formula, symmetry, case, functional, mean atomic volume [Å^3/atom], expt.
SnSiO4, Pmmm, at 10 GPa, GGA-PBE, 10.0, -
ordered AlAs0.5Sb0.5, "P3m1, No. 156", -, MS2, 26.0, -
ordered In0.25Sc0.75N, "Pmm2, No. 25", +2% (001) biaxial strain, GGA-PBE, 14.2, -
WNi2Al, "Fm-3m, No. 225", -, MACE-MPA-0 (machine-learned potential), 12.9, -
In3PAs2, "Imm2, No. 44", -, GGA-PBE, 28.5, -
AgAsF4, "Cmmm, No. 65", -, GGA-PBEsol, 15.7, -
Cd4SnSiO8, "I-4, No. 82", uniaxial [001] strain of +0.75%, GGA-PBE, 15.2, -
bismuth(III) selenide, "Pnma, No. 62", +2% (100) biaxial strain, PBE+D3(BJ), 28.1, unstrained Bi2Se3 (Pnma): volume 28.11 Å³/atom (diffraction)
CoCuAl2, Cmme, -, PET-OMAD-S (machine-learned potential), 12.1, -
SnCSi2O8, "P3m1, No. 156", at p = 3 GPa, GGA-PBEsol, 17.1, -
YGa4N5, "R-3m, No. 166", -, PET-OMat-S (machine-learned potential), 10.8, -
ordered W0.5Mo0.5N, "P-3m1, No. 164", -, GGA-PBE, 10.1, -
ordered Sn0.75Ge0.25O2, "Immm, No. 71", -, rigid-ion Morse (force field), 11.3, -
Sc2FeAlO6, "R3, No. 146", -, PET-OMat-S (machine-learned potential), 10.7, -
delta-WN, P-6m2, -2.25% biaxial strain in the (0001) plane, PET-OMAD-S (machine-learned potential), 9.9, unstrained WN (P-6m2): volume 10.23 Å³/atom (diffraction)
InAlAsBi, "Pm, No. 6", -, SevenNet-0 (machine-learned potential), 31.0, -